We ran r2SCAN+rVV10 on MgAgGa$_{3}$Bi$_{4}$ (P$\bar{4}$3m) and found that its net moment is 0.0 μB/atom. We ran r²SCAN on GaHfBO5 (P21/c) and found that its net moment is 0.0 μB/atom. We ran r2SCAN+rVV10 on NbNi$_{2}$As$_{3}$ (P$\bar{6}$m2) and found that its net moment is 0.0 μB/atom. When Ru2Cu3 (P-3m1) is calculated with r²SCAN, the net moment is 0.0 μB/atom. We ran r2SCAN+rVV10 on PbTiO4 (Pbca) and found that its net moment is 0.0 μB/atom. We ran r²SCAN on CoPd$_{5}$Ge$_{3}$ (Amm2) and found that its net moment is 0.0 μB/atom. We ran r²SCAN on Nb4BiSe (P4mm) and found that its net moment is 0.0 μB/atom. When AlNb2N3 (P63/mmc) is calculated with r²SCAN, the net moment is 0.0 μB/atom. When MgNi5As4 (P21/m) is calculated with r2SCAN+rVV10, the net moment is 0.0 μB/atom. We ran r²SCAN on ScTa$_{6}$Ge (Pmmm) and found that its net moment is 0.0 μB/atom. When Hf$_{2}$W$_{3}$Mo$_{2}$Zn (P4/mmm) is calculated with r²SCAN, the net moment is 0.0 μB/atom. When molybdenum triselenide (P2) is calculated with r2SCAN+rVV10, the net moment is 0.0 μB/atom. We ran r2SCAN+rVV10 on Ti2AuZnSb3 (Cm) and found that its net moment is 0.0 μB/atom. We ran r²SCAN on Na$_{2}$CoAlO$_{4}$ (R$\bar{3}$m) and found that its net moment is 0.0 μB/atom. We ran r²SCAN on Ti3B4C (P63/mmc) and found that its net moment is 0.0 μB/atom. When LiWO$_{2}$ (C2/c) is calculated with r2SCAN+U, the net moment is 0.0 μB/atom. When La$_{2}$YRhO$_{6}$ (C2/c) is calculated with r2SCAN+rVV10, the net moment is 0.0 μB/atom. We ran r²SCAN on Ba$_{2}$TaMoO$_{6}$ (Fm$\bar{3}$m) and found that its net moment is 0.0 μB/atom. We ran r2SCAN+U+rVV10 on Ba$_{4}$YZnRuMoO$_{12}$ (Pmmn) and found that its net moment is 0.0 μB/atom. We ran r²SCAN on FePtSi$_{2}$ (Pmn2$_{1}$) and found that its net moment is 0.0 μB/atom. When Hf$_{3}$MnRuAlO (F$\bar{4}$3m) is calculated with r²SCAN, the net moment is 0.0 μB/atom. When La4O5 (P-3m1) is calculated with r2SCAN+rVV10, the net moment is 0.0 μB/atom. We ran r²SCAN on MnCoB$_{2}$ (Pmma) and found that its net moment is 0.0 μB/atom. In the lab, Co0.5Mn0.5B (alloy, Pnma) shows a saturation moment per atom of 0.4245 μB (VSM). We ran r²SCAN on W$_{3}$Pb (Pmmn) and found that its net moment is 0.0 μB/atom.